{"formula": "ordered In0.5Al1.5BSb3", "sg": "P3m1", "xc": "PET-OMat-S (machine-learned potential)", "shear modulus (Hill average) [GPa]": 26.23, "Young's modulus (Hill average) [GPa]": 67.62, "elastic constant C11 [GPa]": 83.81, "elastic constant C12 [GPa]": 34.37, "elastic constant C13 [GPa]": 32.04, "elastic constant C33 [GPa]": 122.0}
{"formula": "Ni3Sn-type Ni3In", "experiment": "formation enthalpy -46.93 kJ/mol, or -0.1216 eV/atom (298.15 K, experimental value quoted from Schmid)", "xc": "DFT-HSE06", "remark": "doubtful", "formation energy [eV/atom]": -0.13}
{"formula": "AgCuTl2S4", "sg": "I-42m", "xc": "DFT-PBEsol", "formation energy [eV/atom]": -0.21}
{"formula": "ScTi2Ga4", "sg": "I4/mmm", "xc": "AM05", "formation energy [eV/atom]": -0.58}
{"formula": "MgAl3O", "sg": "Pm-3m", "xc": "DFT-r2SCAN", "formation energy [eV/atom]": -0.23}
{"formula": "W3Fe5", "sg": "P4/mmm", "xc": "r2SCAN+rVV10", "density of states within about 0.2 eV of the Fermi level [states/eV per atom]": 0.515, "spin polarisation near the Fermi level [%]": 13.49, "largest spin moment on one atom [μB]": 2.435}
{"formula": "HgSb2S2Cl2", "sg": "C2/m", "xc": "DFT-r2SCAN", "hole mass (harmonic mean over directions) [m_e]": 0.489}
{"formula": "NaAgO2", "sg": "C2/c", "xc": "r2SCAN+D3(BJ)", "mean electron effective mass [m_e]": 1.41}
{"formula": "MgCd2S2Te", "sg": "P3m1", "case": "at p = 6 GPa", "xc": "DFT-r2SCAN", "volume [Å³/atom]": 25.1}
{"formula": "MgRh2NiC", "sg": "P4/mmm", "xc": "MACE-MPA-0 (machine-learned potential)", "lowest optical phonon at the zone centre (negative if imaginary) [cm⁻¹]": 78.59}
{"formula": "FeNi7", "sg": "Fm-3m", "xc": "DFT-r2SCAN", "density of states within about 0.2 eV of the Fermi level [states/eV per atom]": 0.863, "spin polarisation near the Fermi level [%]": -72.10, "largest spin moment on one atom [μB]": 3.163}
{"formula": "wurtzite MgSe", "sg": "P63mc", "case": "-0.75% biaxial strain in the (11-20) plane", "xc": "BEEF-vdW", "volume [Å³/atom]": 26.9}
{"formula": "TiCu2In", "sg": "Fm-3m", "case": "lattice fixed to that of ScCu2In", "xc": "DFT-PBEsol", "computed band gap [eV]": 0.00}
{"formula": "RbAuSe2", "sg": "P4/mbm", "xc": "DFT (LDA)", "volume [Å³/atom]": 27.4}
{"formula": "TaMoN2", "sg": "P-6", "xc": "r2SCAN+SOC", "volume [Å³/atom]": 11.1}
{"formula": "PdPt2Sb2", "sg": "R-3m", "case": "under uniaxial strain of +1% in the [1-100] direction", "xc": "DFT-HSE06", "volume [Å³/atom]": 19.8}